DFT results

uranium digermanide (Cmmm, orthorhombic), +4.5% biaxial strain in the (100) plane by PBEsol+SOC → net magnetization 0.54 μB per atom; vs measured: unstrained UGe2 (Cmmm): saturation moment per atom 0.48 μB (spontaneous moment from magnetization)
In₆Rh₂Pt (P3̄m1, trigonal) by SevenNet-0 (machine-learned potential) → elastic modulus C11 91.74 GPa, elastic modulus C12 74.97 GPa, elastic modulus C13 55.53 GPa, elastic modulus C33 72.92 GPa, elastic modulus C44 9.85 GPa
HgCd₂S₂Se (R3m, rhombohedral) by PET-OMAD-S+D3(BJ) (machine-learned potential) → softest optical mode frequency at q = 0 (negative if unstable) 23.34 1/cm
Ba₂HfMoO₆ (Fm3̄m, cubic) by DFT-LDA → E_f -3.40 eV atom⁻¹
Mg₂AgF₅ (Cmcm, orthorhombic), +2% biaxial strain in the (001) plane by GGA-PBEsol → strain energy 3.941 meV per atom, average in-plane stress (tensile positive) 2.487 GPa
LaFe₂Ge (P6₃/mmc, hexagonal) by GGA-PBEsol → near-Fermi-level density of states (DOS, window half-width ≈ 0.2 eV) 0.637 states/eV per atom, degree of spin polarisation around EF 8.45 %, Hill shear modulus 43.78 GPa, Young's modulus E in the Hill approximation 115.2 GPa, elastic modulus C11 230.2 GPa, elastic modulus C12 102.6 GPa
BaRhBiO6 (P-31c) by MACE-MPA-0 (machine-learned potential) → bulk elastic modulus 67 GPa
Na₃BrI₂ (P1, triclinic), P1 order with 50% unlike pairs by MACE-MPA-0 (machine-learned potential) → E_f -1.44 eV atom⁻¹
Ag₂CdPbS₃Te (Cm, monoclinic) by HSE → E_f -0.29 eV atom⁻¹
BaMn₂Si₂ (I4/mmm, tetragonal) by r²SCAN (remark: doubtful: it relaxed to a cell whose proportions differ from the given one's by over 8%) → softest optical mode frequency at q = 0 (negative if unstable) 122.0 1/cm
SrAsP₂ (P1̄, triclinic) by GGA-PBEsol (remark: doubtful) → ε(0) 17.3
CoW (Pm3̄m, cubic) by HSE (remark: not the ground state) → theoretical band gap 0.00 eV
LiLu₂NbO₆ (P2₁/c, monoclinic), +1.6% biaxial strain in the (010) plane, other dimensions held by HSE → nearest-neighbor distance averaged over all atoms 2.030 Å, smallest first-neighbour distance of lutetium 2.187 Å, maximum distance from Lu to its first-shell neighbors 2.792 Å
ordered Cd₀.₂₅Zn₀.₇₅S (I4̄2m, tetragonal) by HSE → theoretical smallest direct gap 2.922 eV; vs measured: Cd0.25Zn0.75S (alloy, P63mc): band gap 3.2 eV (film, optical absorption)
Sr2CuN2O8 (C2/m) by GGA-PBEsol → highest spin moment of any atom 0.044 Bohr magnetons
PtO2, sheet by r²SCAN → effective mass of electrons 1.44 m₀
SrCaSn2O6 (P4/mmm) by r²SCAN → D_calc 5.784 g/cc, nearest-neighbor distance averaged over all atoms 2.185 Å, a-axis length 4.045 Å, unit cell dimension c 8.089 Å, ⟨dNN⟩ (Sn site, 6-fold coordination) 2.023 Å
Ca₆In₂O (Fm3̄m, cubic) by AM05 → near-Fermi-level density of states (DOS, window half-width ≈ 0.2 eV) 1.058 states/eV per atom
Ni₄In₃Sn₃ (P2/c, monoclinic) by HSE → V/N 17.8 Å³/atom
Ag₈InSn₂ (C2/m, monoclinic) by HSE → E_f -0.01 eV atom⁻¹
CsBiS₂ (R3m, rhombohedral) by GGA-PBEsol (remark: without LO-TO splitting) → maximum zone-center phonon frequency (no LO-TO splitting) 248 1/cm
PdO₂F (C222₁, orthorhombic), -1.5% biaxial strain in the (010) plane by r2SCAN+SOC → near-Fermi-level density of states (DOS, window half-width ≈ 0.2 eV) 0.455 states/eV per atom, strain energy 2.661 meV per atom, average in-plane stress (tensile positive) -2.566 GPa
BaSr3Zr4O12 (P-42m) by rigid-ion Morse (force field) → V/N 14.3 Å³/atom
Ta2HfVC3 (Cm) by PET-OMat-S (machine-learned potential) → Hill shear modulus 132.1 GPa, Young's modulus E in the Hill approximation 329.8 GPa, Poisson's ratio (Voigt–Reuss–Hill average) 0.248, longitudinal sound velocity vl (polycrystalline) 5.741 km/s, polycrystalline shear wave velocity 3.321 km/s, Debye temperature derived from elastic moduli 473.8 K
ZnRhCl₆ (R3̄, rhombohedral) by AM05 (remark: doubtful: it includes the strain energy of another functional's geometry) → E_f -0.61 eV atom⁻¹
Fe₄Ga₃Ge (P4/mmm, tetragonal) by optB86b-vdW → net magnetization 0.19 μB per atom
C₇H₆N₄Se₃ (P1̄, triclinic) by rVV10 → E_f 0.11 eV atom⁻¹
K₂ZrTiO₆ (Cm, monoclinic), +1.6% uniaxial strain along [100], other dimensions held by r²SCAN → strain energy 1.623 meV per atom, uniaxial stress (+ tensile, − compressive) 2.401 GPa
Na3Zn (Fm-3m) by GGA-PBEsol → V/N 27.1 Å³/atom
Hf2VSe6 (C2/m) by DFT-LDA → theoretical band gap 0.00 eV
Mg₂Ga₂S₅ (P3̄m1, trigonal) by r2SCAN+D3(BJ) → theoretical band gap 1.88 eV
perovskite lanthanum titanium trioxide (Pnma, orthorhombic), +0.8% uniaxial strain along [001] by PET-OMAD-S (machine-learned potential) → strain energy 0.263 meV per atom, uniaxial stress (+ tensile, − compressive) 0.712 GPa